First-principles data

Task: estimate the PET-OMat-S (machine-learned potential) result for 6H-ZnS [P63mc] (started as P63mc (form 2)).
Answer: volume 20.2 Å³ per atom
In experiments on ZnS (8-layer polytype, P63mc), the volume is 19.71 Å³/atom (diffraction).

Task: estimate the PET-OMat-S (machine-learned potential) result for MnFeCo2 [Imm2] (+1.2% biaxial strain in the (001) plane).
Answer: volume 11.9 Å³ per atom